PBE gives hexagonal chromium disilicide (3 GPa) an atomic volume of 12 Å^3/atom. As measured, CrSi2 (P6422) at ambient pressure has a volume of 12.02 Å³/atom (diffraction).

LDA predicts that Cd4TeS3 [P-43m] (+2.4% uniaxial strain parallel to [111]) has an atomic volume of 27 Å^3/atom.

MACE-MPA-0 (machine-learned potential) predicts that MnGeS2 [C2/m] (-1.5% biaxial strain in the (001) plane) has an atomic volume of 19 Å^3/atom.

LDA gives Ge2SbGaTe5 [P3m1] (P3m1 ordering, 20% unlike pairs) an atomic volume of 27 Å^3/atom.